Q: What does HSE06+D3 give for KCu4AsS4 in P21?
A: The computed smallest valence-to-conduction band separation at the same k-point is 2.32 eV.

Task: estimate the MS2 result for celestine (SrSO4) in Pnma.
Answer: mean atomic volume 12.8 Å³/atom
When it is measured, the volume is 12.78 Å³/atom (diffraction).

Q: What does PBEsol give for NbSe3 in P21/m?
A: The mean atomic volume is 21.2 Å³/atom.
As measured, it has a volume of 21.30 Å³/atom (diffraction).

Task: estimate the r²SCAN result for chalcopyrite CuGaS2 in I-42d (remark: the highest of several in any direction).
Answer: wavenumber of the LO mode at the zone centre 390 1/cm

Task: estimate the PBEsol result for Heusler Rh2MnSn.
Answer: spin moment at the Mn site 3.63 μ_B

Q: What does rVV10 give for anatase TiO2 in I41/amd?
A: The computed smallest valence-to-conduction band separation at the same k-point is 2.37 eV.
When it is measured, the smallest direct gap is 3.5 eV (anatase).

Q: What does LDA give for NbRh3 in Pm-3m?
A: The isotropic shear modulus is 173 GPa, the E (polycrystalline average) is 436 GPa, the Poisson's ratio (polycrystalline average) is 0.259, the elastic stiffness c11 is 474 GPa, the elastic stiffness c12 is 216 GPa and the elastic stiffness c13 is 216 GPa.

Q: What does HSE06 give for tetragonal BiOBr in P4/nmm (geometry: r2SCAN-rVV10)?
A: The computed band gap Eg is 3.06 eV.
In experiments on it, the band gap is 2.7 eV.

Q: What does DD-r2SCANH with spin-orbit coupling give for demicheleite-(Br) (BiSBr) in Pnma (geometry: r2SCAN-rVV10)?
A: The computed smallest valence-to-conduction band separation at the same k-point is 2.36 eV.
Experimentally, BiSBr (Pnma) has a smallest direct gap of 1.97 eV (nanostructure, diffuse reflectance).

Q: What does optB88-vdW give for Ba3P3O10Cl in Pca21?
A: The lattice parameter a is 14.247 Å, the cell parameter along the b axis is 5.595 Å and the unit-cell edge length c is 14.214 Å.
As measured, it has a = 14.277, b = 5.597, c = 14.159 Å (293 K, diffraction, on the paper's own axes).

Q: What does vdW-DF2 give for CeSn3 in Pm-3m?
A: The spin moment at the Ce site is 1.05 μ_B.

Q: What does HSE06+D3 give for hexagonal Pd2Ge in P-62m?
A: The lattice parameter a is 6.638 Å and the unit-cell edge length c is 3.353 Å.
Measurements on it find a = 6.712, c = 3.408 Å (Fe2P type).

Task: estimate the rVV10 result for karrooite (MgTi2O5) in Cmcm.
Answer: bulk modulus K 162 GPa
Measurements on MgTi2O5 (Cmcm) find a bulk modulus of 158 GPa (karrooite (pseudobrookite type), disordered cations, K' fixed at 4, high-pressure X-ray diffraction).

Q: What does r2SCAN+D4 give for CuAl2-type Mn2B?
A: The spin moment at the Mn site is 2.57 μ_B and the spin moment at the B site is 0.01 μ_B.

Task: estimate the PBE result for Tm2S3 in Ia-3.
Answer: lattice parameter a 12.544 Å
Measurements on it find a = 12.489 Å (diffraction).

Q: What does PBE0 give for Rb3Ti3O(PO4)3(P2O7) in Pca21?
A: The computed smallest valence-to-conduction band separation at the same k-point is 5.22 eV.
In experiments on it, the band gap is 3.54 eV (orthorhombic, UV-Vis diffuse reflectance).

Task: estimate the AM05 result for α-VIr.
Answer: magnetic moment per atom 0.00 Bohr magnetons per atom

Task: estimate the vdW-DF-cx result for rutile MgF2 in P42/mnm (remark: without LO-TO splitting).
Answer: highest optical phonon frequency at Γ 495 1/cm
Measurements on MgF2 (P42/mnm) find a highest zone-centre phonon of 515 cm⁻¹ (polarized Raman scattering at room temperature).

Task: estimate the r2SCAN+rVV10 result for Fe2Ge3 in P-4c2.
Answer: mean atomic volume 13.8 Å³/atom

Q: What does HSE06 give for tetragonal ErPO4 (remark: the highest of several in any direction)?
A: The wavenumber of the LO mode at the zone centre is 1208 1/cm.

Task: estimate the r2SCAN+D3 result for ZnCo2O4 in Fd-3m.
Answer: mean atomic volume 9.3 Å³/atom

Task: estimate the revTPSS result for blue bronze K3Mo10O30.
Answer: formation energy -1.95 eV per atom

Q: What does LAK give for CsCl-type CoAl?
A: The spin moment at the Co site is 1.08 μ_B.

Q: What does revPBE give for Pb4(BO3)2(SO4) in P21/c?
A: The formation energy is -1.54 eV per atom.

Q: What does BEEF-vdW give for C15 ZrCo2?
A: The magnetic moment per atom is 0.38 Bohr magnetons per atom.

Task: estimate the LAK result for Sm2Ti2O5S2 in I4/mmm.
Answer: mean atomic volume 15.7 Å³/atom
When Sm2Ti2O5S2 (I4/mmm) is measured, the volume is 15.22 Å³/atom (diffraction).

Task: estimate the OFR2 result for B2 PdAl in Pm-3m.
Answer: mean atomic volume 14.1 Å³/atom

Q: What does PBE give for CoS2 in Pa-3?
A: The lattice parameter a is 5.508 Å.
In experiments on CoS2 (Pa-3), a = 5.523 Å (pyrite).

Task: estimate the PBEsol result for ilmenite MgTiO3.
Answer: bulk modulus K 172 GPa
In experiments on it, the bulk modulus is 161 GPa (single crystal, high-pressure single-crystal X-ray diffraction).

Task: estimate the HSE06 result for Ni3Sn-type Mg3Cd.
Answer: mean atomic volume 21.9 Å³/atom

Q: What does HSE06 give for antifluorite K2S?
A: The formation energy is -1.15 eV per atom.
When K2S (Fm-3m) is measured, the formation enthalpy is -380.7 kJ/mol (298 K).

Q: What does PBEsol, harmonic, on the crystal relaxed again in that give for zinc-blende BP (remark: without LO-TO splitting)?
A: The highest optical phonon frequency at Γ is 811 1/cm.
Experiment gives BP (F-43m) a highest zone-centre phonon of 794 cm⁻¹ (zinc blende, 300 K, Raman scattering).